Crystal; Space group; Case; Functional; Result; experimental value
TcCo2Pt; Cmcm; double counting: fixed, bands: pbesol, kelvin: 600; PBEsol+DMFT at 600 K with a fixed double counting, paramagnetic; "paramagnet's gap by DMFT 0.0 eV; mass enhancement by DMFT 1.55; electronic heat capacity coefficient γ by DMFT, per formula unit 21.1 mJ/(mol K²); paramagnet's largest lasting local moment along one axis by DMFT 0.43 μB; largest instantaneous local moment along one axis by DMFT 1.76 μB"; -
Co₄Pd₁₂S₇; I4̄3m, no. 217; double counting: fixed, bands: pbesol, kelvin: 600; PBEsol+DMFT at 600 K with a fixed double counting, paramagnetic; "paramagnet's gap by DMFT 0.0 eV; mass enhancement by DMFT 1.58; electronic heat capacity coefficient γ by DMFT, per formula unit 96.0 mJ/(mol K²); paramagnet's largest lasting local moment along one axis by DMFT 0.66 μB; largest instantaneous local moment along one axis by DMFT 1.61 μB"; -
Y2Cr2C3; C2/m; double counting: fixed, bands: r2scan, kelvin: 600; r2SCAN+DMFT at 600 K with a fixed double counting, paramagnetic; "paramagnet's gap by DMFT 0.0 eV; mass enhancement by DMFT 1.27; electronic heat capacity coefficient γ by DMFT, per formula unit 7.6 mJ/(mol K²); paramagnet's largest lasting local moment along one axis by DMFT 0.29 μB; largest instantaneous local moment along one axis by DMFT 1.91 μB"; -
FeGe₂; Fm3̄m, no. 225; -; PBEsol+DMFT at 600 K with a fixed double counting, paramagnetic; "paramagnet's gap by DMFT 0.0 eV; mass enhancement by DMFT 1.91; electronic heat capacity coefficient γ by DMFT, per formula unit 14.8 mJ/(mol K²); largest instantaneous local moment along one axis by DMFT 1.88 μB; paramagnet's largest lasting local moment along one axis by DMFT 0.92 μB"; FeGe2 (I4/mcm): band gap 0 eV (metallic, no gap)